First-principles data

According to HSE06+D3, SiBiTe3 [R-3] has a volume of 33.8 Å³ per atom.
According to MACE-MPA-0 (machine-learned potential), WMnCaO6 [P312] has a volume of 13.0 Å³ per atom.
At the PBEsol level, Sn2CaTe3 [P-3m1] shows a volume of 31.4 Å³ per atom.
At the rev-vdW-DF2 level, SnI4 [I-42m] shows a volume of 45.5 Å³ per atom. Measurements on SnI4 (Pa-3) find a volume of 46.07 Å³/atom (diffraction).
According to MACE-MPA-0 (machine-learned potential), RuTl4O4 [C2/m] (remark: doubtful: it relaxed to a cell whose proportions differ from the given one's by over 8%) has a volume of 23.0 Å³ per atom.
According to r2SCAN, InTi4N2S [P-6m2] has a volume of 13.3 Å³ per atom.
At the PET-MAD-S 1.6 (machine-learned potential) level, Mo5WN3 [P3m1] shows a volume of 11.9 Å³ per atom.
At the r2SCAN level, Ca4P2BrCl [I-4] shows a volume of 34.3 Å³ per atom.
At the PET-OMAD-S (machine-learned potential) level, Ga2Au2CaSr [P-3m1] (-2% strain applied along the [0001] axis) shows a volume of 22.3 Å³ per atom.
According to MACE-MPA-0 (machine-learned potential), Ag2Co4TaTi [P-4m2] has a volume of 13.6 Å³ per atom.
According to MACE-MPA-0 (machine-learned potential), Al4Co5Ru [P4/mmm] (external pressure of 5 GPa) has a volume of 11.5 Å³ per atom.
At the rev-vdW-DF2 level, W3VS2Se6 [P-6m2] shows a volume of 19.8 Å³ per atom.